{"formula": "LiCaP (lithium calcium phosphide)", "sg": "P4/nmm, No. 129", "xc": "r2SCAN0", "theoretical band gap [eV]": 2.69}
{"formula": "VTi3C4", "sg": "I4/mmm", "xc": "PET-MAD-S 1.6 (machine-learned potential)", "ΔEf [eV/atom]": -0.93}
{"formula": "BaZrN2", "sg": "P4/nmm", "measured": "smallest direct gap 1.99 eV (298 K, diffuse reflectance)", "xc": "TASK", "theoretical minimum direct energy gap [eV]": 1.881}
{"formula": "HfSn2 intermetallic", "sg": "Cmcm, No. 63", "case": "under biaxial strain of -1.5% in the (001) plane", "xc": "DFT-r2SCAN", "unit-cell parameter a [Å]": 4.069, "unit cell dimension b [Å]": 15.47, "unit-cell edge length c [Å]": 4.261, "D_calc [g cm⁻³]": 10.30, "average nearest-neighbor distance [Å]": 2.968, "distance from tin to the closest atom in its first coordination shell [Å]": 2.946}